DFT results

At the PBE level, rutile-type SiO2 (9 GPa) shows a lattice parameter along the a axis of 4.179 Å, a cell length c of 2.678 Å, a crystal density of 4.266 g/cm^3, a nearest-neighbor distance averaged over all atoms of 1.765 Å, a minimum first-shell distance around Si of 1.765 Å and a longest Si–X distance (X = first-shell neighbor) of 1.806 Å. Experiment gives SiO2 (stishovite, P42/mnm) at ambient pressure a = 4.18, c = 2.67 Å (298 K) and a density of 4.3 g/cm³ (approximate value).

According to r2SCAN, Ge6SiC5 [Cm] (at 12 GPa) has a lattice parameter along the a axis of 11.51 Å, a b of 3.008 Å, a cell length c of 9.412 Å, a crystal density of 5.873 g/cm^3, a nearest-neighbor distance averaged over all atoms of 1.868 Å and a minimum first-shell distance around C of 1.485 Å.

At the PBEsol level, In3Ga3NAs5 [Pm] ([001] axis strained uniaxially by -1.6%) shows a lattice parameter along the a axis of 7.022 Å, a b of 4.036 Å, a cell length c of 9.640 Å, a crystal density of 5.727 g/cm^3, a nearest-neighbor distance averaged over all atoms of 2.324 Å and a minimum first-shell distance around N of 1.948 Å.

According to PBEsol, Ti2Ni [Fd-3m] (at 6 GPa) (remark: doubtful: the cell may not be fully relaxed) has a lattice parameter along the a axis of 11.01 Å, a crystal density of 6.148 g/cm^3, a nearest-neighbor distance averaged over all atoms of 2.476 Å, a minimum first-shell distance around Ni of 2.415 Å, a longest Ni–X distance (X = first-shell neighbor) of 2.830 Å and a volume change of -3.533 %. In experiments on Ti2Ni (Fd-3m) at ambient pressure, a = 11.278 Å.

At the PBEsol level, CdZnSe2 [P3m1] (+1% uniaxial strain along [0001]) shows a lattice parameter along the a axis of 4.111 Å, a cell length c of 6.906 Å, a crystal density of 5.515 g/cm^3, a nearest-neighbor distance averaged over all atoms of 2.497 Å, a minimum first-shell distance around Se of 2.446 Å and a longest Se–X distance (X = first-shell neighbor) of 2.634 Å.

According to r2SCAN, CsLiCu2Cl6 [I-4m2] (at 1.5 GPa) has a lattice parameter along the a axis of 6.754 Å, a cell length c of 9.879 Å, a crystal density of 3.535 g/cm^3 and a nearest-neighbor distance averaged over all atoms of 2.484 Å.

At the PBE level, MgCd3S4 [Amm2] ([001] axis strained uniaxially by -4.5%) shows a lattice parameter along the a axis of 4.226 Å, a b of 8.443 Å, a cell length c of 11.18 Å, a crystal density of 4.079 g/cm^3, a nearest-neighbor distance averaged over all atoms of 2.509 Å and a minimum first-shell distance around Mg of 2.472 Å.

At the PBEsol level, ScTi6Nb [P-6m2] shows a lattice parameter along the a axis of 5.884 Å, a cell length c of 4.670 Å, a crystal density of 5.041 g/cm^3 and a nearest-neighbor distance averaged over all atoms of 2.868 Å.

At the PBE level, YScSi2O7 [C2] (+0.75% biaxial strain in the (001) plane) shows a lattice parameter along the a axis of 6.801 Å, a b of 8.842 Å, a cell length c of 4.702 Å, a crystal density of 3.628 g/cm^3, a nearest-neighbor distance averaged over all atoms of 1.743 Å and a minimum first-shell distance around Sc of 2.134 Å.

At the PBE+D3(BJ) level, ZrTiBr3Cl3 [P31m] (biaxial ε_∥ = +0.5%, (0001) plane) shows a lattice parameter along the a axis of 6.545 Å, a cell length c of 5.962 Å, a crystal density of 3.643 g/cm^3 and a strain perpendicular to the (0001) plane of -0.044 %.

At the PBE level, In3AlNSb3 [Pmm2] (biaxial ε_∥ = -0.5%, (001) plane) shows a lattice parameter along the a axis of 4.283 Å, a b of 4.334 Å, a cell length c of 12.35 Å, a crystal density of 5.436 g/cm^3, a nearest-neighbor distance averaged over all atoms of 2.580 Å and a minimum first-shell distance around In of 2.355 Å.

At the PBE level, VNb2TaO8 [P2/m] (-0.5% biaxial strain in the (100) plane) shows a lattice parameter along the a axis of 4.865 Å, a cell length c of 9.642 Å, a crystal density of 6.477 g/cm^3, a nearest-neighbor distance averaged over all atoms of 1.973 Å and a strain perpendicular to the (100) plane of 0.597 %.

At the PBE level, MoSiC2 [P3m1] shows a lattice parameter along the a axis of 3.126 Å, a cell length c of 11.05 Å, a crystal density of 5.260 g/cm^3 and a nearest-neighbor distance averaged over all atoms of 1.941 Å.

According to r2SCAN+D3(BJ), K2SrH2Br2 [P4/mmm] has a lattice parameter along the a axis of 4.674 Å, a crystal density of 2.446 g/cm^3, a nearest-neighbor distance averaged over all atoms of 2.822 Å, a minimum first-shell distance around Sr of 2.337 Å and a longest Sr–X distance (X = first-shell neighbor) of 2.337 Å.

At the PBE level, orthorhombic Mo2C ([100] axis strained uniaxially by -3%) shows a lattice parameter along the a axis of 4.605 Å, a b of 6.113 Å, a cell length c of 5.269 Å, a crystal density of 9.131 g/cm^3, a nearest-neighbor distance averaged over all atoms of 2.095 Å and a minimum first-shell distance around Mo of 2.095 Å. When Mo2C (Pbcn) is measured, a = 4.737, b = 6.032, c = 5.202 Å (powder XRD, on the paper's own axes). When unstrained Mo2C (α, orthorhombic, Pbcn) is measured, the density is 9.06 g/cm³ (X-ray density).

At the PBEsol level, LaLuO3 [P21/m] (+2% biaxial strain in the (001) plane) shows a lattice parameter along the a axis of 5.865 Å, a b of 3.784 Å, a cell length c of 6.401 Å, a crystal density of 8.462 g/cm^3, a nearest-neighbor distance averaged over all atoms of 2.215 Å and a minimum first-shell distance around O of 2.158 Å.